- PbCu2FeTe4 (space group I-42m): DFT (r2SCAN) net magnetic moment 0.0 μB/atom
- Ce3VO6 (space group R-3, rhombohedral): r2SCAN+U shear modulus 42 GPa, Young's modulus 112 GPa
- CoGe2 (space group Fm-3m, cubic), (110)-oriented surface, without spin polarization: DFT (r2SCAN) surface energy 1.2 J/m2
- Ti4BN2 (space group Cmcm): DFT (r2SCAN) shear modulus 137 GPa, Young's modulus 340 GPa
- Nb5Te4 (space group I4/m, tetragonal), (530)-oriented surface: DFT (r2SCAN) surface energy 0.4 J/m2
- LiCu2Ga4 (space group P4/mmm, tetragonal): phonons alone in r2SCAN, at 300 K mean free path of electrons at 300 K in r2SCAN, with any correction for spin-orbit coupling 13.1 nm, phonon-limited resistivity at 300 K in r2SCAN, with any correction for spin-orbit coupling 8.08 μΩ cm
- Cu2BeSnTe4 (space group I-42m, tetragonal), (102)-oriented surface: r2SCAN+rVV10 surface energy 0.5 J/m2
- La2SnO2 (space group I4/mmm, tetragonal): DFT (r2SCAN) shear modulus 32 GPa, Young's modulus 81 GPa
- Ba5Dy8Zn4O21 (space group I4/m, tetragonal): PBE0 (remark: 4f levels left out) calculated least direct gap 5.67 eV
- CaBi2 (space group Cmcm, orthorhombic): DFT (r2SCAN) calculated band gap 0.0 eV; vs lab value: band gap = 0 eV (a metal, no gap)
- Y5Sb4S (space group I4/m, tetragonal): Meep, on r2SCAN+rVV10 wire-grid extinction ratio at 248 nm 32.6 dB, wire-grid transmittance at 248 nm 44 %
- Sr7Bi23O40 (space group C2/m): r2SCAN+rVV10 formation energy -1.6 eV/atom
- La5As4S (space group Immm, orthorhombic): DFT (r2SCAN) resistivity at 300 K of a square wire 8 nm wide in r2SCAN, with any correction for spin-orbit coupling 57.4 μΩ cm, Drude lifetime of the electrons at 300 K in r2SCAN, with any correction for spin-orbit coupling 19.9 fs, phonon-limited resistivity at 77 K by Ziman's formula in r2SCAN, with any correction for spin-orbit coupling 4.46 μΩ cm, plasma energy in r2SCAN, with any correction for spin-orbit coupling 2.93 eV, rise of the phonon-limited resistivity with temperature at 300 K in r2SCAN, with any correction for spin-orbit coupling 0.360 % per K, ratio of the highest to the lowest resistivity by direction in r2SCAN, with any correction for spin-orbit coupling 1.07
- Sc2OsPd (space group Fm-3m, cubic): r2SCAN+rVV10 bulk modulus 156 GPa
- hexagonal YGaO3 (space group P63cm, hexagonal): hybrid DFT (HSE06) lattice thermal conductivity in its best direction at 300 K by the Boltzmann equation in HSE06 13.49 W/(m K)
- KTb2CuTe4 (space group Cmcm, orthorhombic): r2SCAN, harmonic lowest optical phonon at Γ (negative if imaginary) by r2SCAN 13 cm⁻¹, highest phonon at Γ without the LO shift by r2SCAN 161 cm⁻¹, lowest phonon among the waves that double the cell (negative if imaginary) by r2SCAN 13 cm⁻¹, most imaginary phonon (negative, or 0 if there is none) by r2SCAN 0 cm⁻¹, top of the phonon spectrum by r2SCAN 169 cm⁻¹, mean phonon frequency by r2SCAN 99 cm⁻¹
- BiCuTe2 (space group P3m1, trigonal): DFT (r2SCAN) volume 30 Å³/atom
- trirutile Cr2WO6: derived from Berry phases for the Born charges (r2SCAN) largest principal Born charge of W 9.38 e
- Zn2GaO2N (space group P63mc, hexagonal): hybrid DFT (HSE06) complexity factor of the electrons in HSE06 1, electron mass in HSE06, in the lightest direction 0.22 mₑ, electron mass in HSE06, in the heaviest direction 0.25 mₑ, least vertical distance from the electrons' band to the next, near its edge, in HSE06 1.19 eV, assured complexity factor of the electrons in HSE06 1, assured density-of-states mass of the electrons in HSE06 0.23 mₑ
- Tm2MgSe4 (space group Fd-3m): r2SCAN+rVV10 (remark: 4f moments left out) net magnetic moment 0.0 μB/atom
- Ca2TeSe (space group R3m, rhombohedral): a fit to the RPA's screening (on r2SCAN's bands) inverse range of the screening 1.10 Å⁻¹
- TiGe2O6 (space group C2/c): derived from AMSET without the carriers' screening of phonons (r2SCAN's bands fitted to HSE06's, with spin-orbit coupling), and from the phonons' Boltzmann equation (r2SCAN) peak figure of merit with holes at 900 K for the lattice scaled from 300 K 0.1335
- Mg3CdS4 (space group P-43m, cubic): DFT (r2SCAN) electronic permittivity by r2SCAN 4.13
- Fe10Al6B (space group P-31m, trigonal), (11-20)-oriented surface: DFT (r2SCAN) work function 4.4 eV